orthorhombic ordered SrZrTe0.5Se2.5 (space group Amm2, orthorhombic) | DFT (PBE) | cell volume per atom 30.2 Å^3/atom
tetragonal ordered MgS0.25Te0.75 (space group P-4m2, tetragonal), +0.75% (001) biaxial strain | PET-OMat-S (machine-learned potential) | cell volume per atom 31.4 Å^3/atom
FePt2Ni9 (space group P4/mmm) | DFT (PBE) | cell volume per atom 11.9 Å^3/atom
hexagonal CaPd5 (space group P6/mmm, hexagonal) | PET-OMat-S (machine-learned potential) | cell volume per atom 18.4 Å^3/atom [expt.: volume = 16.15 Å³/atom (diffraction)]
AgBa3N (space group P63/mmc) | optB88-vdW | cell volume per atom 33.1 Å^3/atom
VMoB4 (space group Pmmm) | DFT (PBEsol) | cell volume per atom 8.2 Å^3/atom
fluorite-type SrCl2 | PW91 | cell volume per atom 29.1 Å^3/atom [expt.: volume = 28.30 Å³/atom (diffraction)]
HfWTi2O8 (space group Cm) | DFT (PBEsol) | cell volume per atom 12.7 Å^3/atom
Cu3Sn (space group P63/mmc) | DFT (PBE) | cell volume per atom 14.7 Å^3/atom [expt.: Cu3Sn (Cmcm): volume = 14.29 Å³/atom (293 K, diffraction)]
tetragonal MgTi2O4 (space group I4/mmm, tetragonal) | DFT (PBE) | cell volume per atom 11.1 Å^3/atom
Tm2Pr3Fe2 (space group C2/c) | DFT (PBE) | cell volume per atom 26.1 Å^3/atom
tetragonal HfZr2GeO8 (space group P-4m2, tetragonal) | PET-OMat-S (machine-learned potential) | cell volume per atom 11.3 Å^3/atom